Calculations on orthorhombic Hf1 Ru1 Si1 in Pnma with BEEF-vdW yield an E_f of -0.9 eV/atom.

With DFT (LDA), we obtain for rhombohedral Ac1 Cs1 Se1 Te1 in R3m (remark: doubtful: it includes the strain energy of another functional's geometry) an E_f of -1.6 eV/atom.

Calculations on hexagonal Ge1 Rh1 Ti1 in P-62m with DFT (LDA) (remark: doubtful: it includes the strain energy of another functional's geometry) yield an E_f of -0.8 eV/atom.

With DFT (r2SCAN), we obtain for cubic Cu3 Ge1 in Pm-3m an E_f of 0.0 eV/atom.

Calculations on triclinic ordered KSbS0.5TeSe0.5 in P1 with hybrid DFT (HSE06) yield an E_f of -0.7 eV/atom.

Calculations on cubic Ag1 Mo6 Rh1 in Pm-3 with r²SCAN+D3(BJ)-ATM yield an E_f of 0.2 eV/atom.

Calculations on tetragonal C2 Cu1 Li1 in P4/mmm with DFT (r2SCAN) yield an E_f of 0.2 eV/atom.

Calculations on cubic C1 Ga1 Gd3 in Pm-3m with optPBE-vdW yield an E_f of -0.5 eV/atom.

With r²SCAN+rVV10, we obtain for ScMnPb in P63/mmc an E_f of -0.3 eV/atom.

Calculations on tetragonal Ge1 P1 Ru2 Sr1 in I4mm with DFT (r2SCAN) yield an E_f of -0.8 eV/atom.

Calculations on Ta2NbAsN2 in Amm2 with DFT (r2SCAN) yield an E_f of -0.9 eV/atom.

With DFT (r2SCAN), we obtain for monoclinic Ca1 Sn5 Te6 in C2/m an E_f of -0.5 eV/atom.

Calculations on orthorhombic Ag2 Ca3 in Immm with DFT-PBEsol yield an E_f of -0.2 eV/atom.

With r²SCAN+SOC, we obtain for monoclinic ordered W0.5Mo0.5Te1.75Se0.25 in Pm (remark: doubtful: it includes the strain energy of another functional's geometry) an E_f of -0.2 eV/atom.

Calculations on cubic Pd1 Pt1 Sr2 in Fm-3m with DFT-PBEsol yield an E_f of -0.6 eV/atom.

Calculations on monoclinic Mo1 Pt2 Se4 Te2 in C2/m with rev-vdW-DF2 (remark: doubtful: it includes the strain energy of another functional's geometry) yield an E_f of -0.2 eV/atom.

With DFT (r2SCAN), we obtain for tetragonal Ba1 F1 S2 Sc1 in P4/mmm an E_f of -2.9 eV/atom.

With MS2, we obtain for Ti2MoCu6 in P6/mmm an E_f of 0.0 eV/atom.

With hybrid DFT (HSE06), we obtain for trigonal In3 Ni1 Pd1 in P3m1 (remark: doubtful: it includes the strain energy of another functional's geometry) an E_f of -0.4 eV/atom.

With PET-MAD-S 1.6+D3(BJ) (machine-learned potential), we obtain for Sr2TeH2 in I4/mmm an E_f of -1.3 eV/atom.

Calculations on Pb2GeSSe5 in P3m1 with r²SCAN-L (remark: doubtful: it includes the strain energy of another functional's geometry) yield an E_f of -0.1 eV/atom.

Calculations on orthorhombic Al1 Ga5 N6 in Cmmm with DFT (r2SCAN) yield an E_f of -0.4 eV/atom.

With SevenNet-l3i5+D3(BJ) (machine-learned potential), we obtain for orthorhombic Ca4 Mg1 S1 Te4 in Immm an E_f of -1.6 eV/atom.

Experiment gives Pd2In (Pnma) a formation enthalpy of -181.2 kJ/mol (powder, 320 K, liquid-tin solution calorimetry). With DFT-PBEsol, we obtain for Pd2In in Fd-3m an E_f of -0.2 eV/atom.